| Formula | Symmetry | System | Theory | Remark | Result | expt. |
|---|---|---|---|---|---|---|
| zinc blende Sn0.5Ge0.5 | - | (110) surface, 4.3 Å thick hydrogen-passivated film | PET-OMat-S (machine-learned potential) | - | surface energy relative to the bulk and H2 molecules 0.322 J/m² | - |
| B1 calcium selenide | - | - | HSE06@PBE | - | theoretical band gap 3.17 eV | band gap 3.85 eV |
| lead(II) oxide | P4/nmm, No. 129 | isolated sheet, 4 monolayers | HSE06@PBE | - | ionization energy 4.85 eV | - |
| ordered ZnSe0.5Te0.5 | R3m, No. 160 | neutral V_Te center, 28-atom supercell under +0.5% (0001) biaxial strain ({111} of the parent cubic lattice) | HSEsol | - | theoretical widest gap near the Fermi level 2.128 eV; theoretical gap between filled and empty levels 2.128 eV | undoped ZnSe0.5Te0.5 (alloy, F-43m): band gap 2.12 eV |
| L1₁-ordered CuPt | - | (10-10) surface, film 4.7 angstroms in thickness | EAM (force field) | - | surface energy 2.59 J/m² | - |
| indium germanate | Fd-3m, No. 227 | - | LDA | doubtful: it includes the strain energy of another functional's geometry | formation energy -1.96 eV per atom | - |
| Zn4Se2TeS | I-42m | (100) surface, 8.5 Å film | HSE06@PBE | - | theoretical band gap 1.20 eV | - |
| PbZnSeTe | R3m | sheet, 4 layers | HSE06 | doubtful | electron affinity 4.29 eV | - |
| pyrite-type SiP2 | Pa-3 | (001) surface, 5.7 Å film | MS2 | - | electron affinity 4.65 eV | - |
| VHfO4 | Cmmm, No. 65 | (010) surface, film 10.0 angstroms in thickness | PET-OMat-S (machine-learned potential) | - | surface energy 0.88 J/m² | - |
| tantalum phosphide | Fm-3m, No. 225 | - | LDA | - | volume 15.5 Å³ per atom | - |
| ScPb2NbO6 | Amm2 | neutral O vacancy (next to 2 Sc), 30-atom cell, from the pure elements | r²SCAN | - | formation energy 5.19 eV | - |